## CaPtO3 [P21/m]
r²SCAN results
formation enthalpy: -1.78 eV/atom

## PtZn4 [I4/m, no. 87]
r²SCAN results
density ρ: 10.85 g cm⁻³
E_hull (compound itself excluded from the hull): 24 meV/atom
cohesive energy per atom: 2.64 eV/atom
density of states at the Fermi level: 0.21 per eV per atom

## InCrO3 [R-3, no. 148], temperature: 300
r²SCAN results
remark: without scattering by spins
r2SCAN Boltzmann-transport lattice thermal conductivity κl along the best-conducting direction at room temperature: 16.12 W m-1 K-1
average lattice thermal conductivity κL at room temperature without isotope scattering (Boltzmann transport equation, r2SCAN): 15.37 W m-1 K-1
lattice thermal conductivity κa at room temperature from r2SCAN BTE calculations: 14.95 W m-1 K-1
r2SCAN lattice thermal conductivity κL in the b direction at room temperature from the phonon Boltzmann equation: 14.95 W m-1 K-1
c-axis phonon thermal conductivity κph at room temperature (Boltzmann transport equation, r²SCAN meta-GGA): 16.12 W m-1 K-1

## MgGa2SiAs4 [I-42m, no. 121]
r²SCAN+rVV10 results
net magnetization: 0.00 μB/atom

## RuGa2Al [P42nm]
r²SCAN results
computed smallest direct band-gap energy Eg,dir: 0.99 eV

## Li4RuGa2 [R-3m, no. 166]
r²SCAN results
formation enthalpy: -0.24 eV/atom

## (011)-oriented Sc4TiO8 surface [Amm2, no. 38]
LDA results
surface energy σ: 0.97 J/m^2

## RbCuSe4 [P212121, no. 19]
DD-r²SCANH with spin-orbit coupling results
computed bandgap: 1.90 eV

## WBO3 [R-3c, no. 167], temperature: 300
Boltzmann equation in the hybrid HSE06 results
remark: without scattering by spins
mean phonon thermal conductivity at room temperature from Boltzmann transport with the HSE06 hybrid functional: 28.59 W m-1 K-1
κL along the lowest-κ direction at room temperature (HSE06, BTE): 28.31 W m-1 K-1
max-to-min anisotropy ratio of the phonon thermal conductivity at room temperature from HSE06 BTE calculations: 1.02

## Zn5Ga9Ge5BN20 [I-4, no. 82]
r²SCAN results
blueshift of the highest-frequency Raman-active mode under 1% linear compression: 26.8 1/cm

## Al2Mo3O12 [R-3, no. 148]
r²SCAN results
formation enthalpy: -2.46 eV/atom

## (110)-oriented Ir3AlGe3 surface [P41212, no. 92]
r²SCAN results
surface energy σ: 1.72 J/m^2

## Si7Se12S2 [I-4]
HSE results
high-frequency dielectric constant: 2.94
min. optical phonon freq. (Γ point): 24 1/cm
highest zone-centre vibrational frequency including the LO shift: 539 1/cm

## HgCdI4 [P-1, no. 2]
TASK results
computed bandgap: 2.48 eV

## α-PbO2-type GeO2
first-order quasi-harmonic phonons in HSE06 (with r²SCAN's k-mesh correction) results
mean atomic volume at room temperature from the HSE06 hybrid functional with lattice vibrations included: 9.18 Å^3/atom
fraction of the positive expansion contribution compensated by NTE modes (mode Grüneisen parameter γi < 0) at room temperature, calculated with HSE06: 0.00 %
HSE06 axial thermal expansivity along a at room temperature: 5.7 ×10⁻⁶ K⁻¹
HSE06 αb at room temperature: 6.3 ×10⁻⁶ K⁻¹
HSE06 linear thermal expansivity parallel to c at room temperature: 2.9 ×10⁻⁶ K⁻¹
minimum principal thermal expansivity at room temperature calculated with HSE06: 2.9 ×10⁻⁶ K⁻¹
lab value: GeO2 (P42/mnm): volume = 9.22 Å³/atom (diffraction); GeO2 (phase not stated): linear thermal expansion coefficient = 6 10⁻⁶/K (in the basal plane, 300 K); GeO2 (tetragonal, P42/mnm): linear thermal expansion coefficient = 1.61 10⁻⁶/K (along c, 300 K)

## HgCd3As2I3 [Pa-3, no. 205]
HSE results
net magnetization: 0.00 μB/atom